We ran MACE-MPA-0+D3(BJ) (machine-learned potential) on LiNbO3 (Pna2_1, No. 33) (-1.2% (001) biaxial strain) and found that its volume per atom is 10.6 Å3/atom. In experiments on unstrained LiNbO3 (R3c), the volume is 10.62 Å³/atom (293 K, diffraction).
We ran CHGNet 0.3.0 (machine-learned potential) on PX-phase PbTiO3 (+1% (001) biaxial strain) and found that its volume per atom is 15.7 Å3/atom. Experimentally, unstrained PbTiO3 (I4/m) has a volume of 14.65 Å³/atom (293 K, diffraction).
When Hf2VC3 (C2/m) (+1% uniaxial strain along [010]) is calculated with DFT (PBE), the volume per atom is 11.4 Å3/atom.
We ran PBE0 on BaSc2ZrO6 (P4/mmm, No. 123) and found that its theoretical band gap is 3.22 eV.
We ran DFT (PBE) on CoNiCu (C2) (-4.5% biaxial strain in the (010) plane) and found that its near-Fermi-level density of states (DOS, window half-width ≈ 0.2 eV) is 1.085 states/eV per atom, its spin polarisation near the Fermi level is -71.80 % and its maximum atom-resolved spin moment is 1.667 μB.
When CdZnSSe (P3m1, No. 156) (ε_[0001] = -1.6%, uniaxial) is calculated with PET-OMat-S (machine-learned potential), the lowest optical phonon frequency at Γ (imaginary shown as negative) is 46.28 cm-1.
When Bi2Al4O9 (Pbam) (-2% biaxial strain in the (001) plane) is calculated with PBE0@PBE, the theoretical band gap is 4.58 eV.
We ran DFT (PBEsol) on In2GaAlN4 (P3m1, No. 156) (-1% (0001) biaxial strain) and found that its volume per atom is 13.0 Å3/atom.